{"formula": "Sb2(SO4)3", "sg": "R-3", "xc": "DFT-HSE06", "theoretical smallest direct band-gap energy Eg,dir [eV]": 5.79, "theoretical band gap in the presence of spin-orbit coupling [eV]": 5.67, "theoretical spin-orbit-corrected direct band-gap energy [eV]": 5.68}
{"formula": "C15H21N2P", "sg": "P-1", "xc": "DFT-HSE06", "theoretical smallest direct band-gap energy Eg,dir [eV]": 4.38, "theoretical band gap in the presence of spin-orbit coupling [eV]": 4.36}
{"formula": "AuSc3O6", "sg": "P-1", "xc": "DFT-HSE06", "theoretical smallest direct band-gap energy Eg,dir [eV]": 3.63, "theoretical band gap in the presence of spin-orbit coupling [eV]": 3.53, "theoretical spin-orbit-corrected direct band-gap energy [eV]": 3.70}
{"formula": "high-pressure cubic palladium(II) fluoride", "xc": "DFT-HSE06", "theoretical smallest direct band-gap energy Eg,dir [eV]": 3.16}
{"formula": "La5Si3N9", "sg": "Cmce", "xc": "DFT-HSE06", "theoretical smallest direct band-gap energy Eg,dir [eV]": 2.92, "theoretical band gap in the presence of spin-orbit coupling [eV]": 2.92}
{"formula": "C18H24N2O10S2", "sg": "P-1", "xc": "DFT-HSE06", "theoretical smallest direct band-gap energy Eg,dir [eV]": 3.95, "theoretical band gap in the presence of spin-orbit coupling [eV]": 3.95}
{"formula": "CaLaCuSe3", "sg": "Pnma", "xc": "DFT-HSE06", "theoretical smallest direct band-gap energy Eg,dir [eV]": 1.66, "theoretical band gap in the presence of spin-orbit coupling [eV]": 1.63}
{"formula": "C3H7FeN2O2S", "sg": "P-1", "xc": "DFT-HSE06", "theoretical smallest direct band-gap energy Eg,dir [eV]": 3.48}
{"formula": "LiNbO3", "sg": "P4mm", "measured": "LiNbO3 (R3c): smallest direct gap = 4.12 eV (optical absorption); LiNbO3 (ferroelectric, R3c): optical gap = 3.78 eV (direct, optical absorption)", "xc": "DFT-HSE06", "theoretical smallest direct band-gap energy Eg,dir [eV]": 4.15, "theoretical band gap in the presence of spin-orbit coupling [eV]": 3.44}
{"formula": "TlMnVBr6", "sg": "C2", "xc": "DFT-HSE06", "theoretical smallest direct band-gap energy Eg,dir [eV]": 1.86, "theoretical band gap in the presence of spin-orbit coupling [eV]": 1.71}
{"formula": "cubic perovskite RbPaO3", "xc": "DFT-HSE06", "theoretical smallest direct band-gap energy Eg,dir [eV]": 5.24, "theoretical band gap in the presence of spin-orbit coupling [eV]": 4.23, "theoretical spin-orbit-corrected direct band-gap energy [eV]": 4.73}
{"formula": "CsTaI6", "sg": "C2/c", "xc": "DFT-HSE06", "theoretical smallest direct band-gap energy Eg,dir [eV]": 1.65, "theoretical band gap in the presence of spin-orbit coupling [eV]": 1.27, "theoretical spin-orbit-corrected direct band-gap energy [eV]": 1.27}
{"formula": "Mg2InCr3S8", "sg": "R-3m", "xc": "DFT-HSE06", "theoretical smallest direct band-gap energy Eg,dir [eV]": 2.74}
{"formula": "TlInAs2O7", "sg": "P-1", "xc": "DFT-HSE06", "theoretical smallest direct band-gap energy Eg,dir [eV]": 4.75, "theoretical band gap in the presence of spin-orbit coupling [eV]": 4.70, "theoretical spin-orbit-corrected direct band-gap energy [eV]": 4.73}
{"formula": "C8H11N9O5", "sg": "P21/m", "xc": "DFT-HSE06", "theoretical smallest direct band-gap energy Eg,dir [eV]": 3.01, "theoretical band gap in the presence of spin-orbit coupling [eV]": 2.98}
{"formula": "Sr3Cu2Zn2As4", "sg": "P-3m1", "xc": "DFT-HSE06", "theoretical smallest direct band-gap energy Eg,dir [eV]": 0.51, "theoretical band gap in the presence of spin-orbit coupling [eV]": 0.45, "theoretical spin-orbit-corrected direct band-gap energy [eV]": 0.45}
{"formula": "BaIn2ThCl8", "sg": "Pmmm", "xc": "DFT-HSE06", "theoretical smallest direct band-gap energy Eg,dir [eV]": 3.57, "theoretical band gap in the presence of spin-orbit coupling [eV]": 3.56, "theoretical spin-orbit-corrected direct band-gap energy [eV]": 3.56}
{"formula": "MnAuPaO6", "sg": "P42nm", "xc": "DFT-HSE06", "theoretical smallest direct band-gap energy Eg,dir [eV]": 1.13}
{"formula": "C10H13ClN3O3P", "sg": "P-1", "xc": "DFT-HSE06", "theoretical smallest direct band-gap energy Eg,dir [eV]": 4.16, "theoretical band gap in the presence of spin-orbit coupling [eV]": 4.14}
{"formula": "CoMn2Fe3(PO4)6", "sg": "P1", "xc": "DFT-HSE06", "theoretical smallest direct band-gap energy Eg,dir [eV]": 2.30}
{"formula": "NiMnO2F2", "sg": "P2/c", "xc": "GW (G0W0 from r2SCAN)", "theoretical smallest direct band-gap energy Eg,dir [eV]": 3.11, "theoretical band gap in the presence of spin-orbit coupling [eV]": 2.97, "quasiparticle weight at the valence band maximum": 0.67, "Z(CBM)": 0.68}
{"formula": "MnRhVSe4", "sg": "P1", "xc": "DFT-HSE06", "theoretical smallest direct band-gap energy Eg,dir [eV]": 0.97}
{"formula": "KAcTeSe", "sg": "R3m", "xc": "DFT-HSE06", "theoretical smallest direct band-gap energy Eg,dir [eV]": 3.10, "theoretical band gap in the presence of spin-orbit coupling [eV]": 2.41, "theoretical spin-orbit-corrected direct band-gap energy [eV]": 2.89}
{"formula": "Ni(H3PO4)2(H2PO4)2", "sg": "P-1", "xc": "DFT-HSE06", "theoretical smallest direct band-gap energy Eg,dir [eV]": 6.16}
{"formula": "K5LiO2S", "sg": "P4/mmm", "xc": "DFT-HSE06", "theoretical smallest direct band-gap energy Eg,dir [eV]": 2.54, "theoretical band gap in the presence of spin-orbit coupling [eV]": 2.51}
{"formula": "double perovskite CaFeTi2O6", "xc": "DFT-HSE06", "theoretical smallest direct band-gap energy Eg,dir [eV]": 1.78}
{"formula": "Ca3Ag2Br8", "sg": "C2/m", "xc": "DFT-HSE06", "theoretical smallest direct band-gap energy Eg,dir [eV]": 4.38, "theoretical band gap in the presence of spin-orbit coupling [eV]": 4.32}
{"formula": "SrCu2GeS4", "sg": "C2", "measured": "SrCu2GeS4 (trigonal): band gap = 2.8 eV", "xc": "DFT-HSE06", "theoretical smallest direct band-gap energy Eg,dir [eV]": 2.07, "theoretical band gap in the presence of spin-orbit coupling [eV]": 2.07}
{"formula": "CaLaAuSe3", "sg": "Cmcm", "xc": "DFT-HSE06", "theoretical smallest direct band-gap energy Eg,dir [eV]": 1.91, "theoretical band gap in the presence of spin-orbit coupling [eV]": 1.85, "theoretical spin-orbit-corrected direct band-gap energy [eV]": 1.85}
{"formula": "CH4Co2O7P2", "sg": "C2/c", "xc": "DFT-HSE06", "theoretical smallest direct band-gap energy Eg,dir [eV]": 4.45}
{"formula": "LiCoPaO4", "sg": "Imma", "xc": "DFT-HSE06", "theoretical smallest direct band-gap energy Eg,dir [eV]": 4.38, "theoretical band gap in the presence of spin-orbit coupling [eV]": 4.22}
{"formula": "CoFePaO6", "sg": "P42nm", "xc": "DFT-HSE06", "theoretical smallest direct band-gap energy Eg,dir [eV]": 1.78, "theoretical band gap in the presence of spin-orbit coupling [eV]": 1.67}